formula & system & functional & remark & highest-frequency Γ mode without LO–TO splitting [cm^-1] & experimental value \\
\hline
cuprite (cuprous oxide) & [001]–[110] shear strain: +4.5% & rigid-ion Morse (force field) & without LO-TO splitting & 708 & unstrained Cu2O (cuprite, Pn-3m): highest zone-centre phonon 605 cm⁻¹ (single crystal, infrared reflectance with Kramers-Kronig transformation) \\